{"compound": "Al2AsP", "space_group": "Pmn2_1, no. 31", "system": "+0.8% equibiaxial strain in (001)", "method": "GFN1-xTB (tight binding)", "strain energy per atom [meV atom⁻¹]": 1.243, "average in-plane stress (tensile positive) [GPa]": 1.147}
{"compound": "Ag3Co3Fe2", "space_group": "P4mm, no. 99", "system": "ε_[001] = -0.75%, uniaxial", "method": "EAM (force field)", "cell volume per atom [Å³/atom]": 14}
{"compound": "Ni3Pd", "space_group": "Cmmm", "method": "DFT-PBE", "density ρ [g/cc]": 9.495, "mean nearest-neighbour (NN) spacing [Å]": 2.448, "lattice constant a [Å]": 2.663, "lattice constant b [Å]": 4.353, "lattice constant c [Å]": 8.523, "⟨d⟩ from the Pd site to its 10 NNs [Å]": 2.598}
{"compound": "LaNaO6Ti2", "space_group": "P4/mmm, no. 123", "system": "ε_[010] = +1.2%, uniaxial", "method": "DFT-PBEsol", "cell volume per atom [Å³/atom]": 12}
{"compound": "Ti2Mn6AgO13", "space_group": "R-3", "method": "DFT-r2SCAN", "largest on-site spin moment [Bohr magnetons]": 3.930}
{"compound": "B2GaN3", "space_group": "Cmcm, no. 63", "method": "r2SCAN+rVV10", "density ρ [g/cc]": 3.769, "mean nearest-neighbour (NN) spacing [Å]": 1.504, "lattice constant a [Å]": 2.670, "lattice constant b [Å]": 14.53, "lattice constant c [Å]": 6.059, "⟨d⟩ from the Ga site to its 3 NNs [Å]": 1.798}
{"compound": "Co3NiSi8", "space_group": "I4/mmm, no. 139", "system": "ε_[110] = +1.5%, uniaxial", "method": "DFT-r2SCAN", "electronic DOS in a window of about ±0.4 eV centered on the Fermi energy [states/eV per atom]": 0.261}
{"compound": "Hf2ZrTiO8", "space_group": "P2", "system": "-0.8% uniaxial strain along [001]", "method": "DFT-PBE", "strain energy per atom [meV atom⁻¹]": 0.309, "σ (uniaxial, tension positive) [GPa]": -0.796}
{"compound": "B2 NbRu", "method": "DFT-PBEsol", "formation enthalpy [eV per atom]": -0.2}
{"compound": "C2TaW", "space_group": "C2/m, no. 12", "system": "[001]–[010] shear strain: +3%", "method": "DFT-PBEsol", "electronic DOS in a window of about ±0.4 eV centered on the Fermi energy [states/eV per atom]": 0.387, "strain energy per atom [meV atom⁻¹]": 3.468, "τ_shear [GPa]": 3.875}
{"compound": "YZr3", "space_group": "Pm-3m", "method": "revPBE", "mean Fermi velocity ⟨v_F⟩ [10⁵ m/s]": 3.372}
{"compound": "Cd2MnTe3", "space_group": "Cm", "system": "+2% uniaxial strain along [010]", "method": "DFT-PBEsol", "lattice constant a [Å]": 7.697, "lattice constant b [Å]": 4.617, "lattice constant c [Å]": 10.94, "density ρ [g/cc]": 5.661, "mean nearest-neighbour (NN) spacing [Å]": 2.733, "min. Cd–1NN distance [Å]": 2.786}
{"compound": "TiSi2O6", "space_group": "C222", "system": "-1% uniaxial strain along [100]", "method": "DFT-PBEsol", "lattice constant a [Å]": 5.102, "lattice constant b [Å]": 9.443, "lattice constant c [Å]": 5.852, "density ρ [g/cc]": 2.356, "mean nearest-neighbour (NN) spacing [Å]": 1.641, "min. Si–1NN distance [Å]": 1.616}
{"compound": "CoIr", "space_group": "R-3m, no. 166", "system": "ε_[11-20] = -0.8%, uniaxial", "method": "AM05", "remark": "not the ground state", "computed band gap [eV]": 0.0}
{"compound": "Pb3SeTe2", "space_group": "P-6m2, no. 187", "method": "PET-OMat-S (machine-learned potential)", "G_VRH [GPa]": 13.90, "Young's modulus (Voigt–Reuss–Hill average) [GPa]": 37.36, "elastic stiffness c11 [GPa]": 50.50, "elastic stiffness c12 [GPa]": 32.70, "elastic stiffness c13 [GPa]": 31.91, "elastic stiffness c33 [GPa]": 66.82}
{"compound": "LuInN2", "space_group": "P3m1", "method": "DFT-PBEsol", "remark": "doubtful", "harmonic average of the effective mass of holes over crystal directions [m_e]": 1.502}
{"compound": "CrF6Nb", "space_group": "I4/mmm, no. 139", "system": "+3% equibiaxial strain in (001)", "method": "DFT-r2SCAN", "largest on-site spin moment [Bohr magnetons]": 3.749, "strain energy per atom [meV atom⁻¹]": 20.52, "average in-plane stress (tensile positive) [GPa]": 6.379}
{"compound": "PtNiSi4", "space_group": "R-3m", "system": "at 2.5 GPa", "method": "DFT-PBEsol", "electronic DOS in a window of about ±0.2 eV centered on the Fermi energy [states/eV per atom]": 0.317}
{"compound": "Al4MgO8Zn", "space_group": "F-43m, no. 216", "system": "under an applied pressure of 20 GPa", "method": "DFT-PBE", "remark": "doubtful", "harmonic average of the effective mass of holes over crystal directions [m_e]": 1.132}
{"compound": "N2SnZn", "space_group": "P-6m2, no. 187", "method": "PBE+D3(BJ)", "formation enthalpy [eV per atom]": 0.7}
{"compound": "MoSe2Te2W", "space_group": "P-6m2, no. 187", "method": "DFT (LDA)", "formation enthalpy [eV per atom]": -0.4}
{"compound": "pyrite-type RuSe2", "method": "HSE03", "computed E_g (direct) [eV]": 1.046}
{"compound": "InP", "method": "DFT-PBEsol", "cell volume per atom [Å³/atom]": 25, "experimental value": "volume = 25.41 Å³/atom (diffraction)"}
{"compound": "CoPdSi2", "space_group": "P2_1, no. 4", "system": "ε_[010] = -1.5%, uniaxial", "method": "DFT-PBEsol", "lattice constant a [Å]": 4.616, "lattice constant b [Å]": 4.543, "lattice constant c [Å]": 4.632, "density ρ [g/cc]": 7.577, "mean nearest-neighbour (NN) spacing [Å]": 2.372, "min. Si–1NN distance [Å]": 2.336}